Calculated properties

CsCl-type AlRu (110), 8.5 Å thick film by DFT-r2SCAN -> theoretical band gap 0.00 eV; vs experiment: bulk AlRu (Pm-3m): band gap 0 eV (metallic, no gap)